PET-OMAD-S (machine-learned potential) gives Mo<sub>5</sub>As<sub>4</sub> [I4/m, #87] an E<sub>f</sub> of -0.29 eV atom⁻¹.
PET-OMAD-S+D3(BJ) (machine-learned potential) gives a 2D sheet of Ga<sub>4</sub>Te<sub>2</sub>SeS an E<sub>f</sub> of -0.30 eV atom⁻¹.
MACE-MPA-0 (machine-learned potential) predicts that CeO<sub>2</sub> [I4<sub>1</sub>/amd, #141] has an E<sub>f</sub> of -3.47 eV atom⁻¹. Measurements on CeO2 (Fm-3m) find a formation enthalpy of -1088.7 kJ/mol (298 K).
DFT (r2SCAN) gives VMoN<sub>2</sub> [P-3m1, #164] an E<sub>f</sub> of -0.91 eV atom⁻¹.
DFT (PBEsol) gives 2H-ZnS (remark: doubtful: it includes the strain energy of another functional's geometry) an E<sub>f</sub> of -0.82 eV atom⁻¹. As measured, ZnS (F-43m) has a formation enthalpy of -1.068 eV/atom.
LAK predicts that SrZrIn<sub>6</sub> [P4/mmm, #123] has an E<sub>f</sub> of -0.30 eV atom⁻¹.
DFT (PBEsol) gives NbV<sub>3</sub>O<sub>10</sub> [Pm, #6] (remark: doubtful: it relaxed to a cell whose proportions differ from the given one's by over 8%) an E<sub>f</sub> of -2.38 eV atom⁻¹.
vdW-DF-cx predicts that Sn<sub>2</sub>Sb<sub>2</sub>Te<sub>5</sub> [R3m, #160] (remark: doubtful: it includes the strain energy of another functional's geometry) has an E<sub>f</sub> of -0.20 eV atom⁻¹.
DFT (PBE) predicts that Sn<sub>2</sub>Ge<sub>2</sub>CSi<sub>7</sub> [Cm, #8] has an E<sub>f</sub> of 0.26 eV atom⁻¹.
DFT (PBE) predicts that Pb4SnSeTe4 [Imm2] has an E<sub>f</sub> of -0.40 eV atom⁻¹.
DFT (LDA) gives CuP<sub>2</sub> [P2<sub>1</sub>/c, #14] (remark: doubtful: it includes the strain energy of another functional's geometry) an E<sub>f</sub> of -0.16 eV atom⁻¹. In the lab, it shows a formation enthalpy of -121 kJ/mol, or -0.418 eV/atom (298.15 K).
PET-OMat-S (machine-learned potential) gives Ir<sub>2</sub>PdNi<sub>3</sub>Si<sub>3</sub> [Amm2, #38] an E<sub>f</sub> of -0.56 eV atom⁻¹.
DFT (r2SCAN) gives Ge2BiSb3Te8 [Pm] (remark: doubtful: it includes the strain energy of another functional's geometry) an E<sub>f</sub> of -0.11 eV atom⁻¹.
DFT (PBE) gives LiCuHgI<sub>4</sub> [P222, #16] an E<sub>f</sub> of -0.64 eV atom⁻¹.
PET-OMat-S (machine-learned potential) predicts that Fe4MnCo2Pt [P4/mmm] has an E<sub>f</sub> of 0.00 eV atom⁻¹.
DFT (PBEsol) gives HfZrSe<sub>2</sub>Te<sub>2</sub> [Pm, #6] (remark: doubtful: it includes the strain energy of another functional's geometry) an E<sub>f</sub> of -1.08 eV atom⁻¹.